Computed values

Compound & Space group & Case & Theory & Remark & Result & measured \\
\hline
CdZn3O4 & Pm & +2% uniaxial strain along [010], other dimensions held & MACE-MPA-0 (machine-learned potential) & - & energy relative to the unstrained structure 2.590 meV atom⁻¹; uniaxial tensile stress (negative in compression) 3.055 GPa & - \\
rock-salt ZrC & Fm-3m & - & LDA & - & C$_{44}$ 162.6 GPa; ν$_{VRH}$ 0.214; polycrystalline P-wave velocity 8.463 km s⁻¹; isotropic aggregate V$_S$ 5.105 km s⁻¹; elastic-constant Debye temperature T$_D$ 725.3 K & C44 = 159.3 GPa (rock salt, single crystal), Poisson's ratio = 0.192, longitudinal speed of sound = 8.24 km/s (298 K), Debye temperature = 617 K (NaCl type, 298 K, diffraction, X-ray Debye-Waller factors) \\
trigonal Mo$_2$S$_3$Se & P$\bar{3}$m1 & +4.5% shear strain between [1-100] and [11-20] & MACE-MPA-0+D3(BJ) (machine-learned potential) & - & energy relative to the unstrained structure 12.13 meV atom⁻¹; shear stress component 4.668 GPa & - \\
Hf2Ti2S4TeSe3 & - & sheet, -0.75% uniaxial strain along a shortest lattice vector & PET-OMAD-S (machine-learned potential) & - & energy relative to the unstrained structure 0.395 meV atom⁻¹; in-plane uniaxial stress (+ tensile, − compressive) -0.462 N/m & - \\
cubic AgEuHfWO$_6$ & F$\bar{4}$3m & - & r2SCAN & doubtful: it includes the strain energy of another functional's geometry & formation energy from the elements -2.6 eV atom⁻¹ & - \\
CaGa2P2 & P63/mmc & at 3 GPa & WC & - & min. optical phonon freq. at Γ (imag. as negative) 53.55 1/cm & - \\
monoclinic NaLiAg$_2$In$_4$S$_8$ & C2 & +1.5% biaxial strain in the (001) plane & r2SCAN & - & orientationally averaged effective hole mass (harmonic average) 0.671 m_0; energy relative to the unstrained structure 2.334 meV atom⁻¹; mean in-plane stress σ$_∥$ (positive = tensile) 1.014 GPa & - \\
Nb2MnCo3 & P63/mmc & - & PET-OMat-S (machine-learned potential) & - & V/N 13 Å^3/atom & - \\
monoclinic IrCoGeSi & P2$_1$ & -3% biaxial strain in the (001) plane & PBE & - & V/N 13 Å^3/atom & - \\
Na3Pb2 & C2/m & - & PBE & - & calculated band gap E$_g$ 0.0 eV & - \\
zinc blende GaP & F$\bar{4}$3m & - & PBEsol & - & V/N 20 Å^3/atom & volume = 20.24 Å³/atom (diffraction) \\
tetragonal Fe$_2$CoMn & P4/mmm & on the lattice of Fe2CoPd & WC & - & electronic density of states near the Fermi level (within about 0.2 eV) 1.190 states/eV per atom; average Fermi velocity 2.430 10⁵ m/s; DOS spin polarization near E$_F$ 26.03 %; largest on-site spin moment 2.571 μB & - \\
rutile MnF$_2$ & P4$_2$/mnm & +3.6% biaxial strain in the (001) plane & LDA+U & not the ground state & V/N 13 Å^3/atom & unstrained MnF2 (P42/mnm): volume = 13.10 Å³/atom (diffraction) \\
HfMoN2 & P-6m2 & - & PBE & - & volumetric mass density 11.55 g cm⁻³; mean nearest-neighbor separation 2.203 Å; a 3.006 Å; lattice parameter c 5.557 Å; Mo-site bond length averaged over the 6 nearest neighbours 2.183 Å & - \\
orthorhombic Ta$_2$O$_5$ & Pmm2 & +0.8% biaxial strain in the (001) plane & SevenNet-l3i5 (machine-learned potential) & doubtful & energy relative to the unstrained structure 2.303 meV atom⁻¹; mean in-plane stress σ$_∥$ (positive = tensile) 3.555 GPa & - \\
tetragonal AgZr$_2$ & I4/mmm & - & MACE-MPA-0 (machine-learned potential) & - & V/N 21 Å^3/atom & volume = 21.08 Å³/atom (diffraction) \\
trigonal CaMg$_2$Sb$_2$ & P$\bar{3}$m1 & - & GW (G0W0 from LDA) & - & calculated minimum direct band gap 1.962 eV & - \\
rutile NbO$_2$ & P4$_2$/mnm & - & r2SCAN & - & V/N 12 Å^3/atom & NbO2 (I41/a): volume = 11.71 Å³/atom (diffraction) \\
antifluorite Li$_2$Te & - & at 0.5 GPa & r2SCAN & - & a 6.465 Å; volumetric mass density 3.478 g cm⁻³; mean nearest-neighbor separation 2.799 Å; minimum distance from Li to its nearest neighbors 2.799 Å; longest Li–X distance (X = first-shell neighbor) 2.799 Å; relative change in volume ΔV/V$_0$ -1.582 % & Li2Te (fluorite, Fm-3m) at ambient pressure: a = 6.5 Å (X-ray diffraction), density = 3.39 g/cm³ (X-ray) \\
trigonal ScAlP$_2$ & P3m1 & at 1 GPa & GW (G0W0 from PBE) & - & calculated band gap E$_g$ 2.6 eV & - \\
rhombohedral YTlO$_3$ & R32 & - & PBEsol & - & C$_{33}$ 160.0 GPa; C$_{44}$ 38.10 GPa; orientationally averaged effective hole mass (harmonic average) 1.926 m_0 & - \\
hexagonal TaReSe$_4$ & P$\bar{6}$m2 & at 0.5 GPa & PBEsol & - & electronic density of states near the Fermi level (within about 0.2 eV) 0.774 states/eV per atom & - \\
orthorhombic HfReS$_2$Te$_2$ & Imm2 & -2% biaxial strain in the (001) plane & PET-MAD-S 1.6 (machine-learned potential) & - & energy relative to the unstrained structure 5.623 meV atom⁻¹; mean in-plane stress σ$_∥$ (positive = tensile) -1.929 GPa & - \\
tetragonal Au$_2$CuIn & P4/mmm & - & PBE & without LO-TO splitting & ω$_{max}$(Γ) 147 1/cm & - \\
tetragonal KGdIr$_2$Se$_6$ & P4/mmm & - & PBE & - & calculated band gap E$_g$ 0.0 eV & - \\
trigonal BiGe$_2$SbTe$_5$ & P3m1 & - & rev-vdW-DF2 & - & effective mass of electrons 0.10 m_0 & - \\
tetragonal Mg$_2$SiO$_4$ & I4/mmm & - & HSE06@PBE & - & calculated band gap E$_g$ 5.2 eV & Mg2SiO4 (forsterite, Pnma): band gap = 8.7 eV (300 K, normal-incidence specular reflectance) \\
trigonal SrGe$_2$ & - & - & r2SCAN & - & V/N 25 Å^3/atom & volume = 25.11 Å³/atom (diffraction) \\
trigonal NbSiC$_2$ & P3m1 & - & r2SCAN & without LO-TO splitting & ω$_{max}$(Γ) 790 1/cm & - \\
VS$_2$ & - & free-standing 2D crystal, -2.4% biaxial strain in its plane & LDA & doubtful & electronic density of states near the Fermi level (within about 0.2 eV) 0.746 states/eV per atom; largest on-site spin moment 0.000 μB & - \\
trigonal Zr$_2$S$_3$Se & P3m1 & - & PBE+D3(BJ) & - & min. optical phonon freq. at Γ (imag. as negative) 31.44 1/cm & - \\
Hf3SnO8 & Pmm2 & - & LDA & doubtful: it includes the strain energy of another functional's geometry & formation energy from the elements -3.3 eV atom⁻¹ & - \\